| Compound | Symmetry | Case | Method | Remark | Result | experimental value |
|---|---|---|---|---|---|---|
| ScVO3 | R-3 | (11-20) surface plane, 7.7 Å film | DFT-r2SCAN | - | density of electronic states g(E) within roughly 0.2 eV on either side of the Fermi level 0.257 states/eV per atom; near-E_F spin polarization 100 %; largest atomic spin magnetic moment 1.925 μ_B | - |
| Co6Cu | C2/m | (001) surface plane, 22.0 Å film | DFT-r2SCAN | - | surface energy γ 2.7 J/m^2 | - |
| V2RhGa | I4/mmm | (100) surface plane, 8.2 Å film | DFT-r2SCAN | - | work function 4.6 eV | - |
| Ti2HfMoC4 | C2/m | - | DFT-HSE06 | doubtful: it includes the strain energy of another functional's geometry | formation energy per atom -0.7 eV per atom | - |
| PtNi2CuAl2 | P4mm | (110) surface plane, 6.2 Å film | WC | - | work function 4.9 eV | - |
| ordered Sc0.5Al0.5N | P-4m2 | - | RPA@r²SCAN | - | energy relative to the composition-weighted average of AlN and ScN in their F-43m forms 116.5 meV per atom | - |
| LiO (lithium peroxide) | P-6m2 | (11-20) surface plane, 4.7 Å film | DFT-HSE06 | - | mean nearest-neighbour (NN) spacing 1.686 Å; z_max − z_min of the slab's atomic positions 3.015 Å; minimum distance between any two atoms 1.477 Å | - |
| BaNi2Si | P6_3/mmc | (10-10) surface plane, 13.9 Å film | DFT-r2SCAN | - | mean nearest-neighbour (NN) spacing 2.491 Å; z_max − z_min of the slab's atomic positions 13.21 Å; minimum distance between any two atoms 2.293 Å | - |
| CaRh2Ge2 | P4/nmm | (100) surface plane, 8.4 Å film | SOGGA | - | work function 4.0 eV | - |
| Sr3Ga2Al2 | C2/m | Tl substituting for Al, 1 in 8 | DFT-r2SCAN | - | density of electronic states g(E) within roughly 0.4 eV on either side of the Fermi level 0.548 states/eV per atom | - |
| KAgCO3 (potassium silver carbonate) | Pcca | neutral oxygen interstitial, 24-atom cell | DFT-PBEsol | - | total magnetic moment per cell 1.995 μ_B; largest atomic spin magnetic moment 0.616 μ_B | - |
| TiMn2Sb | Fm-3m | (110) surface plane, 4.2 Å film | DFT-PBEsol | doubtful | density of electronic states g(E) within roughly 0.2 eV on either side of the Fermi level 0.798 states/eV per atom; near-E_F spin polarization -1.22 %; largest atomic spin magnetic moment 2.010 μ_B | - |
| BaSrTaNbO6 | F-43m | - | DFT-PBEsol | - | atomic volume 13 Å^3/atom | - |
| cubic BaFeO3 | Pm-3m | - | DFT-HSE06 | - | atomic volume 12 Å^3/atom | BaFeO3 (R3m): volume = 13.08 Å³/atom (293 K, diffraction) |
| TiSiC2 | P-4m2 | neutral C vacancy (next to 2 Si and 2 Ti), 32-atom cell, from the pure elements | SCAN+rVV10 | doubtful: it includes the strain energy of another functional's geometry | E_form 2.0 eV | - |
| Co2AgCu | R3m | (11-20) surface plane, 6.5 Å film | DFT-PBEsol | - | work function 4.4 eV | - |
| BeCd3S4 | I-42m | (100) surface plane, 5.6 Å film | DFT-PBEsol | - | theoretical lowest direct band-gap energy E_dir 0.659 eV | - |
| YMnC2 | P63/mmc | (11-20) surface, 6.7 Å film | DFT-PBEsol | - | mean nearest-neighbour (NN) spacing 1.840 Å; z_max − z_min of the slab's atomic positions 5.115 Å; minimum distance between any two atoms 1.397 Å | - |
| NbFeB4 | P6/mmm | substitutional nickel on the iron site, 1 in 4 | DFT (LDA) | - | density of electronic states g(E) within roughly 0.4 eV on either side of the Fermi level 0.341 states/eV per atom | - |
| BeHgZn2S4 | R3m | (11-20) surface plane, 9.4 Å film | HSE03 | - | ionization potential (IP) 6.3 eV | - |
| Nb2Ru2Au | P4/mbm | neutral antisite niobium on the gold sublattice, 30-atom cell, from the pure elements | PET-OMat-S (machine-learned potential) | - | E_form 0.4 eV | - |
| Cu3Sn | P6_3/mmc | substitutional gallium on the copper site, 1 in 18 | DFT-r2SCAN | doubtful | substitution energy E_sub 0.4 eV | - |
| La5Rh2Au | Fmmm | substitutional palladium on the rhodium site, 1 in 8 | DFT-r2SCAN | - | substitution energy E_sub 0.1 eV | - |
| Y2Cu3GaGe4 | C222 | substitutional silver on the copper site (4-fold site), 1 in 9 | optPBE-vdW | doubtful: it includes the strain energy of another functional's geometry | substitution energy E_sub 0.3 eV | - |
| Sc4CuTe | P21/m | I substituting for Te, 1 in 4 | DFT (LDA) | - | density of electronic states g(E) within roughly 0.4 eV on either side of the Fermi level 1.150 states/eV per atom | - |
| FePtNi2 | I4/mmm | neutral antisite iron on the nickel sublattice, 32-atom cell | DFT-PBEsol | - | density of electronic states g(E) within roughly 0.4 eV on either side of the Fermi level 0.987 states/eV per atom; near-E_F spin polarization -45.32 %; total magnetic moment per cell 38.8 μ_B; largest atomic spin magnetic moment 2.946 μ_B | - |
| Nb4V2Mo3 | P-3m1 | (10-10) surface plane, 7.8 Å film | DFT-HSE06 | - | theoretical bandgap 0.0 eV | - |
| Ga3Al2P4Sb | Imm2 | (010) surface, 5.9 Å film | DFT-r2SCAN | doubtful | work function 4.9 eV | - |
| laurionite-type SrHOI | - | - | DFT-HSE06 | - | theoretical bandgap 4.8 eV | - |
| Pd2Zn3Al2 | C2/m | (100) surface plane, 8.7 Å film | DFT-r2SCAN | - | density of electronic states g(E) within roughly 0.2 eV on either side of the Fermi level 0.362 states/eV per atom | - |
| Ti3Ta | Imm2 | (100) surface plane, 7.0 Å film | rev-vdW-DF2 | - | work function 3.5 eV | - |
| Hf3ZrS7Se | P3m1 | P substituting for S (site 1 of 7), 1 in 28 | vdW-DF | doubtful | total magnetic moment per cell 0.000 μ_B; largest atomic spin magnetic moment 0.000 μ_B | - |